According to DFT-HSE06, chrysoberyl (BeAl2O4) (with r2SCAN cell and atomic positions) has a calculated electronic band gap of 8.3 eV. As measured, it has a band gap of 9.0 eV (chrysoberyl, single crystal).
At the rev-vdW-DF2 level, Pb7O4(BO3)Br3 (No. 15) shows a cell parameter a of 16.321 angstrom, a cell parameter along the b axis of 8.994 angstrom, a lattice parameter c of 21.430 angstrom and a β angle of 97.14 degrees.
According to G0W0@r2SCAN, Ba5(BO3)3F (No. 62) (with r2SCAN cell and atomic positions) has a calculated smallest direct band-gap energy E_g,dir of 6.62 eV. In the lab, it shows an optical gap of 5.42 eV (orthorhombic, Sr5(BO3)3F type, single crystal, 80 K, optical absorption).
At the RPBE level, Ba2YInSe5 (No. 36) shows a formation energy of -1.6 eV/atom.
According to PBE+D3, Hf2InC MAX phase (P63/mmc) has a formation energy of -0.7 eV/atom.
At the r2SCAN+rVV10, corrected for spin-orbit coupling level, half-Heusler HfCoSb (No. 216) shows a formation energy of -0.7 eV/atom.
According to revTPSS, L21 Ni2HfGa has a formation energy of -0.6 eV/atom.
According to DFT-r2SCAN, rutile-type CrO2 has an energy of cohesion of 5.23 eV/atom. When it is measured, the cohesive energy is 5.16 eV per atom.
At the OFR2 level, Nb4AlC3 MAX phase shows an elastic stiffness constant C33 of 360 GPa, an elastic stiffness constant C44 of 166 GPa and an elastic stiffness constant C66 of 152 GPa.
At the HSEsol level, D023 HfAl3 shows a cell parameter a of 3.959 angstrom and a lattice parameter c of 17.039 angstrom. As measured, it has a = 3.988, c = 17.14 Å (powder X-ray diffraction).
According to DFT-PBE, CeCoIn5 (No. 123) has a magnetic moment of 0.1 μB/atom.
At the DFT-HSE06 level, BiPS4 (Ibca) shows a volume per atom of 25 Å³ per atom. Measurements on it find a volume of 24.13 Å³/atom (diffraction).